{"compound": "h-magnesia", "space_group": "P63/mmc", "method": "r²SCAN", "remark": "without LO-TO splitting", "highest zone-center phonon frequency [cm⁻¹]": 558, "measured": "MgO (rocksalt, Fm-3m): highest zone-centre phonon 396 cm⁻¹ (single crystal, 300 K, infrared spectroscopic ellipsometry)"}
{"compound": "Sc2MoZn5", "space_group": "I4mm", "method": "GGA-PBEsol", "remark": "without LO-TO splitting", "highest zone-center phonon frequency [cm⁻¹]": 282}